{"formula": "copper(I) bromide", "sg": "P63mc", "case": "under an applied pressure of 3 GPa", "xc": "HSE06", "calculated band gap [eV]": 2.2, "experiment": "CuBr (zincblende, F-43m) at ambient pressure: band gap 3.1 eV"}
{"formula": "YNbS4", "sg": "I41/a", "xc": "r²SCAN", "volume [Å³ per atom]": 23}
{"formula": "BaSrZrS4", "sg": "P21/m", "xc": "HSE06", "volume [Å³ per atom]": 30}
{"formula": "Rh", "sg": "Fm-3m", "xc": "OFR2", "volume [Å³ per atom]": 14, "experiment": "volume 13.75 Å³/atom (diffraction)"}
{"formula": "In2HfBr2I4", "sg": "C2/m", "case": "+3% biaxial strain in the (100) plane, other dimensions held", "xc": "HSE06", "mean distance to the nearest neighbour [Å]": 2.893, "shortest distance from Hf to its first shell of neighbours [Å]": 2.555, "longest distance from Hf to its first shell of neighbours [Å]": 2.871}
{"formula": "TiPdGe", "sg": "Pnma", "case": "+1% uniaxial strain parallel to [001]", "xc": "LAK", "remark": "doubtful: the average over energy may be far from the value at the Fermi level itself, and can even change the other way", "density of states within about 0.4 eV of the Fermi level [states/eV per atom]": 0.403}
{"formula": "chalcopyrite silver aluminium sulfide", "case": "under an applied pressure of 1 GPa", "xc": "HSE12", "calculated band gap [eV]": 3.6, "experiment": "AgAlS2 (I-42d) at ambient pressure: band gap 3.13 eV (single crystal, room-temperature gap)"}
{"formula": "Cs2Cu2ZrTe4", "sg": "C222", "xc": "PBEsol", "volume [Å³ per atom]": 33}
{"formula": "Li3TaNb2Co3Al3", "sg": "Imm2", "case": "ordered, space group Imm2, 33% unlike pairs", "xc": "r²SCAN", "energy relative to the Imm2 order with 100% unlike pairs [meV/atom]": 152.1}
{"formula": "BeZn5S4Te2", "sg": "P3m1", "xc": "LDA", "calculated band gap [eV]": 0.1}
{"formula": "In3Ga5Sb5As3", "sg": "Pmm2", "case": "+0.5% equibiaxial strain in (100)", "xc": "HSE06", "calculated band gap [eV]": 0.2}
{"formula": "B2 MnPd", "sg": "Pm-3m", "case": "-2% equibiaxial strain in (111)", "xc": "r2SCAN+SOC", "remark": "not the ground state", "magnetic moment [μB per atom]": 2.3}
{"formula": "NaLi2AgI4", "sg": "Ama2", "xc": "PET-MAD-S 1.6+D3(BJ) (machine-learned potential)", "formation energy [eV per atom]": -1.3}
{"formula": "Mo2RhCu5", "sg": "Amm2", "case": "in the unit cell of Mo2RhCo5", "xc": "HSE06", "calculated band gap [eV]": 0.0}
{"formula": "HfSnS4", "sg": "P2/m", "case": "on the lattice of SnPtS4", "xc": "HSE06", "remark": "doubtful", "calculated smallest direct gap [eV]": 1.333}
{"formula": "La4PdPtAl2", "sg": "Pmm2", "xc": "PET-OMat-S (machine-learned potential)", "remark": "without LO-TO splitting", "highest zone-center phonon [cm⁻¹]": 265}
{"formula": "HfMoN2", "sg": "P-6m2", "case": "under an applied pressure of 12 GPa", "xc": "r²SCAN", "change in volume [%]": -3.756}
{"formula": "VMo5N3", "sg": "P3m1", "xc": "PBEsol", "volume [Å³ per atom]": 12}
{"formula": "molybdenum diphosphide", "sg": "Cmc21", "case": "+0.75% uniaxial strain parallel to [100]", "xc": "r2SCAN+D3(BJ)", "volume [Å³ per atom]": 15}
{"formula": "NbV3Mo2Si2", "sg": "Pmm2", "case": "+1.5% uniaxial strain parallel to [010]", "xc": "HSE06", "calculated band gap [eV]": 0.0}
{"formula": "PbTa6C3Ge4", "sg": "R3m", "xc": "PBEsol", "formation energy [eV per atom]": 0.5}
{"formula": "V2GaS4", "sg": "Fd-3m", "xc": "PBEsol+SOC", "remark": "not the ground state", "magnetic moment [μB per atom]": 0.7}
{"formula": "InSbCl6", "sg": "C2/m", "xc": "HSE06", "calculated band gap [eV]": 2.3}
{"formula": "LiIrS2", "sg": "P-3m1", "xc": "PBEsol", "lowest optical phonon at the zone centre (negative if imaginary) [cm⁻¹]": 174.4, "mean electronic relative permittivity": 12.20, "long-wavelength refractive index (mean over directions)": 3.492}
{"formula": "Zr4CuNi", "sg": "I422", "xc": "EAM (force field)", "shear modulus (Hill average) [GPa]": 31.86, "Young's modulus (Hill average) [GPa]": 87.74, "elastic constant C11 [GPa]": 139.0, "elastic constant C12 [GPa]": 121.9, "elastic constant C13 [GPa]": 97.02, "elastic constant C33 [GPa]": 159.3}
{"formula": "Hf2SnTe6", "sg": "C2/m", "case": "on the lattice of Hf2VTe6", "xc": "HSE06+D3(BJ)", "calculated band gap [eV]": 0.0}
{"formula": "MgAl2Nb6C3", "sg": "Cm", "case": "ordered, space group Cm, 67% unlike pairs", "xc": "PBEsol", "volume [Å³ per atom]": 15}
{"formula": "Ti2CrIr2NiAl2", "sg": "P-4m2", "case": "on the lattice of Ti2CrIr2NiGa2", "xc": "PBEsol", "magnetic moment [μB per atom]": 0.1}
{"formula": "K4Mg2SnSi", "sg": "Amm2", "xc": "PET-OMat-S (machine-learned potential)", "remark": "without LO-TO splitting", "highest zone-center phonon [cm⁻¹]": 351}
{"formula": "Hf2Sn2SSe7", "sg": "P3m1", "xc": "rev-vdW-DF2", "density [g/cm³]": 6.441, "mean distance to the nearest neighbour [Å]": 2.681, "lattice constant a [Å]": 3.781, "lattice constant c [Å]": 24.56, "mean distance from the Sn site to its 6 nearest neighbours [Å]": 2.717}
{"formula": "MgGeH6", "sg": "R-3", "xc": "SevenNet-l3i5 (machine-learned potential)", "remark": "without LO-TO splitting", "highest zone-center phonon [cm⁻¹]": 1681}
{"formula": "LiBaPb3B3N6", "sg": "R-3m", "xc": "r²SCAN", "hole mass (harmonic mean over directions) [m_e]": 0.428}